Calculated properties

Q: What does r2SCAN give for PbRbBO₃ (space group P3)?
A: The density is 4.72 g/cm³.

Q: What does phonons alone in PBEsol, at 300 K give for InSc₂C MAX phase?
A: The mean free path of electrons at 300 K is 9.2 nm.

Task: estimate the r2SCAN result for CaGe₃Sb₃Te (space group P4/mmm) (remark: the magnetic order is undecided).
Answer: net magnetic moment 0.05 μB/atom

Q: What does r2SCAN give for AcAsO₄ (space group I4₁/a)?
A: The volume is 14.3 Å³/atom.

Task: estimate the r2SCAN result for Ga₅Ni₂Zr (space group I4/mmm).
Answer: formation energy -0.47 eV/atom

Q: What does r²SCAN, of the electrons alone, at long wavelengths give for K2Pb2O3 (space group R-3m)?
A: The refractive index is 2.111 and the birefringence is 0.156.

Q: What does PBEsol give for HfH (hafnium monohydride) (space group P4₂/mmc)?
A: The calculated band gap is 0.00 eV.

Task: estimate the r2SCAN result for Bi(HCO2)3 (space group R3m).
Answer: density 4.34 g/cm³, energy above competing phases 123 meV/atom and cohesive energy 4.79 eV/atom

Task: estimate the r2SCAN result for L12 Rh₃Hf.
Answer: volume 15.0 Å³/atom
Measurements on Rh3Hf (Pm-3m) find a volume of 14.96 Å³/atom (diffraction).

Task: estimate the r²SCAN+rVV10 result for ScF₂ (scandium difluoride) (space group P3̄m1) (remark: the magnetic order is undecided).
Answer: largest atomic moment 0.56 μB, magnetisation 0.00 T, size of the spin polarisation at Fermi level 0.0 % and lead of parallel spins over the best other order -2 meV per magnetic atom

Task: estimate the r²SCAN+rVV10, averaged at 300 K result for ordered MnSe₀.₇₅S₀.₂₅ (space group P6̄m2).
Answer: mean hole mass 0.39 mₑ

Task: estimate the PBEsol+U+V result for CsCrBr₃ (cesium chromium tribromide) (space group C2/c) (element: Cr).
Answer: mean U by linear response 5.60 eV, mean V to the ligands by linear response 0.04 eV and d share of the valence-band top by PBEsol+U+V 30 %

Q: What does r²SCAN+rVV10 give for NbS2ICl (space group Cm)?
A: The density is 4.12 g/cm³, the energy above competing phases is 28 meV/atom and the cohesive energy is 4.14 eV/atom.

Task: estimate the HSE06 result for TiLi₂Cs₂O₄ (space group P1̄).
Answer: calculated least direct gap 5.63 eV, density 4.18 g/cm³ and energy above competing phases -11 meV/atom

Q: What does r2SCAN give for L12 Rh₃Ta (space group Pm3̄m)?
A: The resistivity at 300 K of a square wire 8 nm wide in r2SCAN is 20.5 μΩ cm.

Q: What does r2SCAN give for TaON (space group I41md)?
A: The volume is 13.1 Å³/atom.
In experiments on TaON (P21/c), the volume is 10.76 Å³/atom (diffraction).